Simulation summary

WMnCo2P2(100) surface in Pmn21, 3.5 Å film
functional: GGA-PBEsol
mean distance to the nearest neighbour: 2.300 Å
distance between the film's outermost nuclei: 2.323 Å
shortest distance between two atoms: 2.217 Å

β-Nb2N in P-31m, (10-10) surface, 18.2 Å film
functional: GGA-PBEsol
density of states within about 0.2 eV of the Fermi level: 0.570 states/eV per atom

ordered Hf0.5Ti0.5N in P2/m, Pb dopant on a Ti site (site 2 of 2), 1 in 6
functional: WC
density of states within about 0.4 eV of the Fermi level: 0.375 states/eV per atom

lithium hexafluoroaurate(10-10) surface in R-3, 5.8 Å film
functional: GGA-PBE
electron affinity: 7.23 eV

D019 Ti3In in P63/mmc, (0001) surface, 7.1 Å film
functional: GGA-PBEsol
surface energy: 1.95 J/m2

Ga2AlP3 in I-4m2
functional: PBE0@PBE
calculated widest gap near the Fermi level: 2.897 eV
calculated gap between filled and empty levels: 2.897 eV

hcp Zn in P63/mmc
functional: PET-OMAD-S (machine-learned potential)
shear modulus (Hill average): 27.57 GPa
Young's modulus (Hill average): 74.20 GPa
elastic constant C11: 155.1 GPa
elastic constant C12: 70.57 GPa
elastic constant C13: 65.43 GPa
elastic constant C33: 74.41 GPa
experiment: shear modulus 37.9 GPa, Young's modulus 100 GPa (hcp), C11 161 GPa (hexagonal, single crystal, 298 K, adiabatic), C12 34.2 GPa (hcp), C13 50 GPa (hexagonal, single crystal, 298 K, adiabatic), C33 61 GPa (hcp)

Mo3Fe3Al2C2 in P-4m2, neutral Mo-on-Fe antisite (10-fold site), 30-atom cell
functional: GGA-PBE
mean outward shift of the defect site's first shell of neighbours: 0.097 Å
largest shift of a host atom: 0.103 Å

NbMo in Cmmm
functional: PET-OMAD-S (machine-learned potential)
formation energy: -0.06 eV/atom

TaN, (10-10) film, about 8 Å thick, with V for the outermost Ta
functional: r²SCAN
density of states within about 0.2 eV of the Fermi level: 0.360 states/eV per atom
spin polarisation near the Fermi level: 71.65 %
largest spin moment on one atom: 1.717 μB

sinoite (disilicon dinitride oxide), Sb dopant on a Si site, 1 in 12
functional: GGA-PBE
remark: doubtful
substitution energy: 6.08 eV

bcc tantalum
functional: GGA-PBEsol
volume: 17.7 Å³/atom
experiment: volume 18.06 Å³/atom (diffraction)

ordered Ge0.25Si0.75(001) surface in P2/m, 13.4 Å film, hydrogen-capped
functional: MACE-MPA-0 (machine-learned potential)
surface energy relative to the bulk and H2 molecules: 0.114 J/m²

Na2ZnHgH6 in Fm-3m
functional: GGA-PBEsol
volume: 10.9 Å³/atom

CaBi2 in Cmcm
functional: GGA-PBEsol
volume: 29.9 Å³/atom
experiment: volume 30.82 Å³/atom (diffraction)

WMoS2Se2 in Cm, free-standing 2D crystal, 1 layer
functional: HSE06@PBE
remark: doubtful
ionization energy: 5.46 eV

GaSe in C2/m, sheet, 1 layer
functional: LDA
hole mass (harmonic mean over directions): 0.867 m_e

Sc2Pt3Si2, (010) slab, about 9 Å thick, with Lu for the outermost Sc
functional: GGA-PBE
work function: 3.36 eV

ThWB4 in Cmmm
functional: GGA-PBEsol
density of states within about 0.4 eV of the Fermi level: 0.311 states/eV per atom

GaAl4P3As2(100) surface in Imm2, 7.9 Å film
functional: GGA-PBEsol
remark: doubtful: it includes the strain energy of another functional's geometry
surface energy: 0.88 J/m2

La2Pd4CdPb(10-10) surface in P-3m1, 12.1 Å film
functional: GGA-PBEsol
calculated band gap: 0.00 eV

Hf3As2S3 in P-62m
functional: PET-OMat-S (machine-learned potential)
bulk modulus: 96 GPa

RbLaSi4 in C2221
functional: PET-OMat-S (machine-learned potential)
volume: 23.9 Å³/atom

Fe4Ni(110) surface in I4/m, 4.4 Å film
functional: PET-OMat-S (machine-learned potential)
surface energy: 2.56 J/m2

CuIn4 in Ccce
functional: PET-OMAD-S (machine-learned potential)
bulk modulus: 52 GPa

corundum-type In2O3 in R-3c, Ce substituting for In, 1 in 12
functional: GGA-PBEsol
lattice constant a: 5.568 Å
lattice constant c: 14.64 Å
mean distance from the doped site to its 6 nearest neighbours: 2.307 Å
change in volume per atom: 2.493 %

lonsdaleite (carbon), (0001)-oriented surface, 6.2 Å film, hydrogen-capped
functional: GGA-PBEsol
surface energy relative to the bulk and H2 molecules: -0.975 J/m²

molybdenum diselenide, neutral vacant Mo site in a sheet, under -1% of biaxial strain in its plane, 36-atom cell
functional: GGA-PBEsol
net spin moment of the cell: 2 μB
largest spin moment on one atom: 0.122 μB

ZrSnS2Se2 in P3m1
functional: PBE+D3(BJ)
lattice constant a: 3.714 Å
lattice constant c: 11.77 Å

zircon-type lutetium orthovanadate(110) surface in I41/amd, 5.0 Å film
functional: BLYP
remark: doubtful: it includes the strain energy of another functional's geometry
surface energy: 0.65 J/m2

FeCo2Ni3(110) surface in P4mm, 6.9 Å film
functional: EAM (force field)
surface energy: 1.89 J/m2

Li4Zn4As3P in P-43m
functional: GGA-PBE
lattice constant a: 5.917 Å